BeRh2O4 [Pnma] | HSE06 | calculated direct band gap: 3.00 eV | ρ_calc: 6.68 g/cm^3 | E_hull (compound itself excluded from the hull): 70 meV atom⁻¹
In14O24TcZn [P-1] | HSE06 | calculated direct band gap: 2.16 eV
CaMgMo6S8 [P1] | r2SCAN | calculated direct band gap: 1.57 eV | calculated band-gap energy (incl. SOC): 1.50 eV
Al32AsP31 [Pm] | HSE06 | calculated direct band gap: 2.00 eV
NaSr5GeSe5 [Amm2] | HSE06 | calculated direct band gap: 2.12 eV | calculated band-gap energy (incl. SOC): 2.06 eV
Hf9N32Y20 [R32] | HSE06 | calculated direct band gap: 1.55 eV | ρ_calc: 7.36 g/cm^3 | E_hull (compound itself excluded from the hull): 40 meV atom⁻¹
CuGaMgSe4Sr [I-4] | HSE06 | calculated direct band gap: 2.37 eV
O6PbSnTi [P21/c] | HSE06 | calculated direct band gap: 2.97 eV
TaVO4 [P-421m] | HSE06 | calculated direct band gap: 2.82 eV | calculated band-gap energy (incl. SOC): 2.81 eV
Br7H2Mg3Rb3 [Cmcm] | HSE06 | calculated direct band gap: 5.24 eV | calculated band-gap energy (incl. SOC): 5.18 eV
calcium telluride [P63/mmc] | r2SCAN+rVV10 | calculated direct band gap: 2.32 eV
BRbS2 [R-3c] | HSE06 | calculated direct band gap: 3.86 eV | calculated band-gap energy (incl. SOC): 3.85 eV
cubic potassium tantalate | HSE06 | calculated direct band gap: 4.23 eV | calculated band-gap energy (incl. SOC): 3.44 eV; vs experiment: smallest direct gap 4.35 eV (single crystal, spectroscopic ellipsometry), band gap 3.6 eV (n-type)
BaS2SeZr [P4/mbm] | r2SCAN+rVV10 | calculated direct band gap: 0.94 eV
graphitic zinc oxide | r2SCAN | calculated direct band gap: 1.51 eV; vs experiment: ZnO (P63mc): band gap 3.2 eV (300 K)
CuO2Pr [R-3m] | HSE06 (remark: 4f levels left out) | calculated direct band gap: 3.81 eV
ClCsF6NaSb [Cmc21] | HSE06 | calculated direct band gap: 5.46 eV | calculated band-gap energy (incl. SOC): 5.44 eV
Ac3AsSe3 [R3c] | HSE06 | calculated direct band gap: 1.78 eV | calculated band-gap energy (incl. SOC): 1.64 eV
beryllium telluride [P63mc] | HSE06 | calculated direct band gap: 3.71 eV | calculated band-gap energy (incl. SOC): 2.55 eV | ρ_calc: 5.09 g/cm^3 | E_hull (compound itself excluded from the hull): -498 meV atom⁻¹; vs experiment: BeTe (F-43m): smallest direct gap 4.1 eV (298 K), band gap 2.8 eV (indirect); BeTe (zincblende, F-43m): density 5.09 g/cm³ (calculated density)
ordered Ge0.25Si0.75 [I-42d] | HSE06 | calculated direct band gap: 1.18 eV | calculated band-gap energy (incl. SOC): 1.06 eV | ρ_calc: 3.14 g/cm^3 | E_hull (compound itself excluded from the hull): 10 meV atom⁻¹
N13Sc9Ti3 [R3] | HSE06 | calculated direct band gap: 2.07 eV
Ag2HgS4Si [I-42m] | HSE06 | calculated direct band gap: 1.70 eV | calculated band-gap energy (incl. SOC): 1.53 eV
CuZnSc2GaO6 [C2/m] | HSE06 | calculated direct band gap: 3.10 eV
Zn3Te2Se [I-4m2] | HSE06 | calculated direct band gap: 1.98 eV | calculated band-gap energy (incl. SOC): 1.70 eV | ρ_calc: 5.44 g/cm^3 | E_hull (compound itself excluded from the hull): 20 meV atom⁻¹